Simulation summary

SnCuPdPt [I-4m2, tetragonal] by DFT-HSE06 => calculated E_gap 0.00 eV
ZnNiPtHf [F-43m, cubic] by DFT-r2SCAN => softest optical mode frequency at q = 0 (negative if unstable) 108.5 cm⁻¹
Ta3Au [Cmmm] by HSEsol => calculated E_gap 0.00 eV [observed: Ta3Au (A15, Pm-3n): band gap 0 eV (a metal, no gap)]
B2Cl3I3 [Pm], at 4.5 GPa by evGW0@r2SCAN => calculated direct gap Eg,dir 4.708 eV
CuIn3N2S2 [P-4m2] by DFT-r2SCAN => softest optical mode frequency at q = 0 (negative if unstable) 62.53 cm⁻¹
alpha-tin monosulfide [Pnma, orthorhombic], -2.25% axial strain in the [010] direction by DFT-PBEsol => cell volume per atom 23.4 Å³/atom [observed: unstrained SnS (Pnma): volume 24.19 Å³/atom (diffraction)]
In₃CuLa₄ [Pmm2, orthorhombic], +1% [010] uniaxial strain, lateral dimensions fixed by DFT-r2SCAN (remark: without LO-TO splitting) => top zone-centre optical mode 161 cm⁻¹
Zn₃CdSe₂Te₂ [P3m1, trigonal] by M06-SX => calculated E_gap 0.93 eV
Pb₅S₂Te₃ [C2/m, monoclinic] by DFT (LDA) (remark: without LO-TO splitting) => top zone-centre optical mode 208 cm⁻¹
Zn₃Mg₃S₂Te₄ [Cm, monoclinic] by DFT-HSE06 => effective mass of electrons 0.19 m_e
LaZn2InGe [Imm2] by PET-MAD-S 1.6 (machine-learned potential) => softest optical mode frequency at q = 0 (negative if unstable) 49.96 cm⁻¹
In3Al2P5 [I-4m2], -1% biaxial strain in the (001) plane by DFT-r2SCAN => strain-induced change in total energy 1.643 meV/atom, average in-plane stress (tensile positive) -1.130 GPa
Nb₄Ta₃Sc [P4/mmm, tetragonal] by DFT-HSE06 => calculated E_gap 0.00 eV
Ba₂N₂Br [C2/c, monoclinic] by PET-MAD-S 1.6 (machine-learned potential) (remark: without LO-TO splitting) => top zone-centre optical mode 1349 cm⁻¹
Pd₂RbCs₃Te₂Se₂ [P1, triclinic] by PET-OMAD-S+D3(BJ) (machine-learned potential) => ΔHf -0.84 eV per atom
Cd₂MgS₃ [P3m1, trigonal], (0001) plane strained biaxially by -3% by DFT-PBEsol => softest optical mode frequency at q = 0 (negative if unstable) 25.42 cm⁻¹, average high-frequency dielectric constant 5.472, directionally averaged long-wavelength refractive index 2.339
Ir₃Ti₅ [P4/mmm, tetragonal] by MACE-MPA-0 (machine-learned potential) (remark: without LO-TO splitting) => top zone-centre optical mode 346 cm⁻¹
MgZrIrIn [F-43m], -1.5% uniaxial strain along [110] by DFT (LDA) => cell volume per atom 17.1 Å³/atom
Pb₃Sc₄Ge [Cm, monoclinic] by DFT-PBEsol => ΔHf -0.48 eV per atom
MoMgSrBaO₆ [F-43m, cubic], 10 GPa by DFT-r2SCAN => lattice parameter a 7.838 angstrom, density 6.086 g cm⁻³, average nearest-neighbor distance ⟨dNN⟩ 2.086 angstrom, minimum first-shell coordination distance d_min of Mo 1.900 angstrom, d_max from Mo to its first coordination shell 1.900 angstrom, volume strain εV -6.031 %
K₂GeMoN₄ [I-4, tetragonal] by r2SCAN+rVV10 => cell volume per atom 16.3 Å³/atom
Mn2PtGe [P4/mmm], -2.4% uniaxial strain along [100] by PBEsol+DMFT => max. long-lived d moment (PM state) 3.496 μB, max. d-shell μ_inst 3.663 μB
AlGa₃N₂P₂ [Cmm2, orthorhombic] by revTPSS (remark: doubtful: it includes the strain energy of another functional's geometry) => ΔHf -0.34 eV per atom
Ga4P2AsSb [P3m1], +1% uniaxial strain along [1-100] by CAM-B3LYP => cell volume per atom 23.1 Å³/atom